{"compound": "Co7 Mo3 Ti3", "space_group": "R3m", "system": "-1.5% equibiaxial strain in (11-20)", "method": "EAM (force field)", "cell volume per atom [Å^3/atom]": 13.4}
{"compound": "V6Ni11B4C", "space_group": "C2/m", "method": "DFT-PBE", "cell volume per atom [Å^3/atom]": 10.3}
{"compound": "Fe1 Ni6 Pt1", "space_group": "P4/mmm", "system": "-4.5% equibiaxial strain in (001)", "method": "EAM (force field)", "cell volume per atom [Å^3/atom]": 10.8}
{"compound": "CsCl-type CsAu", "method": "DFT-PBE", "cell volume per atom [Å^3/atom]": 41.8, "experiment": "volume = 38.60 Å³/atom (293 K, diffraction)"}
{"compound": "rock-salt GeSe", "method": "RPBE", "cell volume per atom [Å^3/atom]": 23.4, "experiment": "GeSe (Pnma): volume = 22.57 Å³/atom (diffraction)"}
{"compound": "Nb1 Te2", "space_group": "R3m", "method": "r2SCAN+rVV10", "cell volume per atom [Å^3/atom]": 27.1, "experiment": "Nb1 Te2 (C2/m): volume = 26.20 Å³/atom (diffraction)"}
{"compound": "S1 Se3 W2", "space_group": "P2/m", "system": "+1% equibiaxial strain in (001)", "method": "PBE+D3(BJ)", "cell volume per atom [Å^3/atom]": 19.6}
{"compound": "ZnWO3", "space_group": "R-3c", "method": "DFT-PBEsol", "cell volume per atom [Å^3/atom]": 10.5}
{"compound": "Nb2 O8 Ti1 V1", "space_group": "Cm", "system": "ε_[001] = +1.5%, uniaxial", "method": "CHGNet 0.3.0 (machine-learned potential)", "cell volume per atom [Å^3/atom]": 13.5}
{"compound": "Pd2 Si1", "space_group": "P63/mmc", "method": "DFT-r2SCAN", "cell volume per atom [Å^3/atom]": 14.2, "experiment": "Pd2 Si1 (P-62m): volume = 13.94 Å³/atom (diffraction)"}
{"compound": "Bi1 Hg1 N1 Si1", "space_group": "P3m1", "method": "optB88-vdW", "cell volume per atom [Å^3/atom]": 24.1}
{"compound": "La2AsN2", "space_group": "I4/mmm", "system": "at 2 GPa", "method": "r2SCAN+rVV10", "cell volume per atom [Å^3/atom]": 20.8}
{"compound": "GeSi4", "space_group": "R3m", "system": "-0.75% biaxial strain in the (0001) plane", "method": "GFN1-xTB (tight binding)", "cell volume per atom [Å^3/atom]": 22.2}
{"compound": "Cd3 Mg3 Te8 Zn2", "space_group": "Pm", "method": "DFT-r2SCAN", "cell volume per atom [Å^3/atom]": 32.9}
{"compound": "Hf1 O4 Sn1", "space_group": "Cmmm", "method": "DFT-PBE", "cell volume per atom [Å^3/atom]": 12.7}
{"compound": "In2GaP3", "space_group": "I-4m2", "method": "PET-OMat-S+D3(BJ) (machine-learned potential)", "cell volume per atom [Å^3/atom]": 23.7}
{"compound": "Ni2GaBi", "space_group": "Pmn21", "system": "-1.5% uniaxial strain along [001]", "method": "SevenNet-l3i5 (machine-learned potential)", "cell volume per atom [Å^3/atom]": 16.1}
{"compound": "Al2 Co3 Pr5", "space_group": "I213", "method": "DFT-PBE", "cell volume per atom [Å^3/atom]": 23.3}
{"compound": "WSTe", "space_group": "P-6m2", "method": "DFT (LDA)", "cell volume per atom [Å^3/atom]": 20.2}
{"compound": "Ni2 Sc2 Sn1", "space_group": "P4/mbm", "system": "ε_[001] = -1.5%, uniaxial", "method": "DFT-PBE", "cell volume per atom [Å^3/atom]": 17.1, "experiment": "unstrained Ni2 Sc2 Sn1 (P4/mbm): volume = 17.00 Å³/atom (diffraction)"}
{"compound": "As1 S1 Sb1 Te2", "space_group": "R3m", "method": "PET-OMat-S+D3(BJ) (machine-learned potential)", "cell volume per atom [Å^3/atom]": 26.7}
{"compound": "KCaWNbO6", "space_group": "F-43m", "system": "at 7.5 GPa", "method": "PET-OMAD-S (machine-learned potential)", "cell volume per atom [Å^3/atom]": 12.0}
{"compound": "B2 Si1 Ti3", "space_group": "P63/mmc", "method": "PET-MAD-S 1.6 (machine-learned potential)", "cell volume per atom [Å^3/atom]": 13.1}
{"compound": "Cu1 Li1 S8 Ti4", "space_group": "F-43m", "system": "ε_[111] = -2%, uniaxial", "method": "PET-OMAD-S (machine-learned potential)", "cell volume per atom [Å^3/atom]": 17.4}